DFT results

| crystal | symmetry | case | method | remark | result | lab value |
|---|---|---|---|---|---|---|
| NbPd2 | Immm, orthorhombic | under 6 GPa | HSE | without LO-TO splitting | highest phonon wavenumber at q = 0 (without LO–TO splitting) 210 1/cm | - |
| RbLiHgF6 | P312, trigonal | lattice fixed to that of KLiHgF6 | LDA | without LO-TO splitting | highest phonon wavenumber at q = 0 (without LO–TO splitting) 484 1/cm | - |
| LaMo2Ge2C | P4/mmm | - | r²SCAN | - | E_f -0.48 eV/atom | - |
| Ba2AlTe4 | P21/m | - | PET-OMat-S (machine-learned potential) | - | average volume per atom 38.0 Å³ per atom | - |
| tungsten phosphide (WP) | P6_3/mmc, hexagonal | NiAs-type input structure | rSCAN | doubtful: it includes the strain energy of another functional's geometry | E_f -0.38 eV/atom | - |
| AlAsSnSe | P3m1, trigonal | - | r2SCAN+D3(BJ) | - | calculated smallest direct gap 0.884 eV | - |
| SrSnSeO6 | P312, trigonal | - | vdW-DF2 | - | bulk modulus 87 GPa | - |
| SrPb5Se6 | C2/m | - | GGA-PBEsol | - | lowest zone-center optical phonon frequency (negative if imaginary) 46.72 1/cm | - |
| Mg2La2Pd | I4/mmm | +3% biaxial strain in the (001) plane, other dimensions held | GGA-PBEsol | - | calculated bandgap energy 0.00 eV | - |
| Rb2PtC2 | P-3m1, trigonal | lattice fixed to that of Cs2PtC2 | HSE | - | calculated bandgap energy 1.65 eV | - |
| ordered Al1.5In0.5S3 | Cm, monoclinic | ε_biax = +3% in the (001) plane, all other strains zero | MACE-MPA-0 (machine-learned potential) | - | strain energy Es 10.58 meV atom⁻¹; mean biaxial stress (tension positive) 2.018 GPa | - |
| Ga2Al2N3As | P3m1, trigonal | under 10 GPa | r²SCAN | without LO-TO splitting | highest phonon wavenumber at q = 0 (without LO–TO splitting) 741 1/cm | - |
| AlIn4P4Sb | P1 | - | HISS | - | effective mass of electrons 0.11 m_e | - |
| β-molybdenum digermanide | - | - | HSE | - | average volume per atom 14.8 Å³ per atom | MoGe2 (Pnma): volume 15.65 Å³/atom (diffraction) |
| Ti4MoCu3 | P4/mmm | - | GGA-PBEsol | - | c13 120.0 GPa; c33 179.3 GPa; c44 50.27 GPa; maximum spin magnetic moment on a single atom 0.564 μB; VRH Poisson's ratio 0.362; isotropic aggregate VP 5.498 km/s | - |
| CdTe | R3m | - | HSE | - | calculated bandgap energy 1.53 eV | CdTe (phase not stated): band gap 1.44 eV (298 K, one of two phases listed, phase not identified) |
| Ti2WCu | P4/mmm, tetragonal | - | HSE03 | - | mean density of states in a window of roughly ±0.2 eV centred on EF 0.785 states/eV per atom; mean magnitude of the group velocity on the Fermi surface 4.114 10⁵ m/s | - |
| RbLiMgSe2 | I-4m2, tetragonal | - | PET-OMAD-S (machine-learned potential) | without LO-TO splitting | highest phonon wavenumber at q = 0 (without LO–TO splitting) 369 1/cm | - |
| ordered Ga1.5Al0.5AsBi | P3m1, trigonal | - | GGA-PBEsol | - | GH 25.20 GPa; VRH-averaged elastic modulus E 65.12 GPa; c11 86.15 GPa; c12 37.89 GPa; c13 29.15 GPa; c33 105.7 GPa | - |
| ZrPtPdZn | Imm2, orthorhombic | - | HSEsol | - | calculated bandgap energy 0.00 eV | - |
| CsSnAlF6 | P1, triclinic | - | r²SCAN | doubtful | transverse elastic wave velocity in the polycrystal 1.744 km/s; θD from elastic constants 222.3 K | - |
| Ti3Li | P4/mmm, tetragonal | - | r²SCAN | - | mean density of states in a window of roughly ±0.2 eV centred on EF 1.093 states/eV per atom; mean magnitude of the group velocity on the Fermi surface 1.729 10⁵ m/s | - |
| BaTiAs2O8 | C2/m | - | vdW-DF2 | - | E_f -2.28 eV/atom | - |
| InGa5AlP7 | R3m, rhombohedral | lattice fixed to that of InGa5AlAs7 | r²SCAN | without LO-TO splitting | highest phonon wavenumber at q = 0 (without LO–TO splitting) 404 1/cm | - |